At the GGA-PBEsol level, the Al_As^{0} defect in zinc-blende AlAs (54-atom host supercell) shows a maximum atom-resolved spin moment of 0.162 μB.
At the GGA-PBEsol level, Ca2Mn3O8 (C2/m) shows a maximum atom-resolved spin moment of 2.425 μB. Experiment gives Ca2Mn3O8 (C2/m) an ordered moment of 2.5 μB (for Mn, give or take 0.2, the larger of two Mn sites' moments, at 4 K, by neutron diffraction, on a powder).
According to RPBE+U, KMnS2 (C2/c) has a maximum atom-resolved spin moment of 3.988 μB.
According to GGA-PBEsol, Sr4ZrTiMn2O12 (I4/mmm) (remark: not the ground state) has a maximum atom-resolved spin moment of 2.541 μB.
At the MS2 level, H4CoO2Cl2 (C2/m) shows a maximum atom-resolved spin moment of 2.584 μB. As measured, H4CoO2Cl2 (C2/m) has an ordered moment of 3.3 μB (for Co).
At the GGA-PBE level, the Sn_In defect in LiTl2InF6 (Fm-3m) (sublattice concentration 1/4) (remark: doubtful) shows a maximum atom-resolved spin moment of 0.390 μB.
At the WC level, a (0001) slab of α-Gd (thickness t = 5.8 Å) shows a maximum atom-resolved spin moment of 7.175 μB.
At the GGA-PBEsol level, MnBi2Se4 (P-1) (remark: not the ground state) shows a maximum atom-resolved spin moment of 4.137 μB. In experiments on MnBi2Se4 (C2/m), the ordered moment is 3.45 μB (single crystal, for Mn, 4.2 K, single-crystal neutron diffraction).
At the DFT-LDA level, a (11-20) slab of CuCrS2 (R3m) (thickness t = 6.9 Å) shows a maximum atom-resolved spin moment of 3.204 μB.
According to GGA-PBE, a (100) slab of FeAlF5 (Immm) (thickness t = 7.2 Å) has a maximum atom-resolved spin moment of 3.305 μB.
At the GGA-PBE level, the P_C defect in a sheet of C (sublattice concentration 1/32) (remark: doubtful: the result may have an error that comes from the set-up or the analysis) shows a maximum atom-resolved spin moment of 0.057 μB.
At the AM05 level, MnSe (C2/m) (+2% biaxial strain in the (11-20) plane) shows a maximum atom-resolved spin moment of 4.094 μB.
According to HSE06 hybrid DFT, H4MnO2BrCl (Cm) has a maximum atom-resolved spin moment of 4.600 μB.
According to GGA-PBE, the Se_I defect (4-fold site) in Fe2P-type BaI2 (16.7% Se substitution) (remark: doubtful) has a maximum atom-resolved spin moment of 0.249 μB.
At the DFT-LDA level, NaCoF4 (Cmmm) shows a maximum atom-resolved spin moment of 3.117 μB.
At the DFT-LDA level, a sheet of CrPS4 (C2/m) (2 layers) shows a maximum atom-resolved spin moment of 2.896 μB.
At the GGA-PBE level, Y3TiO6 (R3) shows a maximum atom-resolved spin moment of 0.685 μB and an alloy formation enthalpy from the R-3c parent compounds Y2O3 and Ti2O3 of 72.39 meV per atom.
At the DFT-LDA level, a sheet of NiPS3 (C2/m) (1 layer) (remark: not the ground state) shows a maximum atom-resolved spin moment of 0.998 μB.
According to DFT-LDA, the V_Mo^{0} defect in 2H-MoSe2 (biaxially strained by +3.6% in the (0001) plane, cell of 24 atoms) has a maximum atom-resolved spin moment of 0.000 μB.
According to GGA-PBE, a neutral Li-on-Mn antisite in LiMnO2 (P2/c) (32-atom cell) has a maximum atom-resolved spin moment of 3.436 μB.
According to GGA-PBEsol, the Al_Si defect in CdZnSiO4 (I2_12_12_1) (sublattice concentration 1/4) has a maximum atom-resolved spin moment of 0.141 μB.
At the GGA-PBEsol level, a 2D slab of Mn2NiPtCl8 (remark: not the ground state) shows a maximum atom-resolved spin moment of 4.210 μB.
At the GGA-PBEsol level, CaMn2Sb2 (P-3m1) shows a maximum atom-resolved spin moment of 4.182 μB. In the lab, CaMn2Sb2 (P-3m1) shows an ordered moment of 2.8 μB (trigonal CaAl2Si2-type, for Mn, neutron diffraction).